Al2Ti5C3 (space group R-3m), biaxial ε∥ = +2%, (11-20) plane; DFT-r2SCAN; unit cell dimension a: 3.104 angstrom; c-axis lattice parameter: 49.49 angstrom; crystallographic density Dx: 4.028 g cm⁻³; avg. NN distance rNN: 2.270 angstrom; min. Ti–1NN distance: 2.072 angstrom; distance from Ti to its farthest first-shell neighbor: 2.231 angstrom [experiment: unstrained Al2Ti5C3 (R-3m): a = 3.064, c = 48.23 Å (powder, X-ray diffraction)]